Calculated properties

Formula; Space group; Case; Functional; Remark; Result; lab value
sodium disulfide; Cmce; applied [100]–[010] shear of +1.5%; vdW-DF-cx; -; electron effective mass 0.63 m_0; -
Nb2WCo5Ni4; Pmm2; -; r2SCAN; doubtful; largest single-site spin moment (m_max) 0.724 μB; -
C20H14N2; P-1; under 3 GPa pressure; r2SCAN+D3(BJ)-ATM; -; V/N 7.8 A^3/atom; C20H14N2 (P-1) at ambient pressure: volume = 9.28 Å³/atom (296 K, diffraction)
PbBPO5; P3221; -; mBEEF; -; E_form -2.35 eV per atom; -
MoNi3; P63/mmc; -; r2SCAN; -; V/N 11.6 A^3/atom; MoNi3 (Pmmn): volume = 11.90 Å³/atom (diffraction)
Lu2IrCrO8; Cmmm; -; PET-OMat-S (machine-learned potential); -; lowest zone-centre optic mode frequency (negative when imaginary) 46.19 cm^-1; -
Ti3V3C4; P3m1; -; HSE06; -; calculated electronic band gap 0.00 eV; -
Mo4ZrN4; I4/m; -; PET-OMat-S (machine-learned potential); -; E_form -0.52 eV per atom; -
PtCu5Al4; P3m1; -; SevenNet-l3i5 (machine-learned potential); -; E_form -0.08 eV per atom; -
V2CrSi6; C222; +3% biaxial strain in the (100) plane; AM05; -; average DOS within approximately ±0.2 eV of the Fermi level 0.637 states/eV per atom; -
Ti3MoAl2; Cmmm; +3% biaxial strain in the (100) plane, other dimensions held; r2SCAN; -; "mean nearest-neighbour (NN) spacing 2.754 angstrom; minimum first-shell coordination distance d_min of Mo 2.724 angstrom; maximum first-shell Mo–neighbour separation r_max 2.782 angstrom"; -
La2GaAl2Sn; P-6m2; -; PBEsol; -; E_form -0.61 eV per atom; -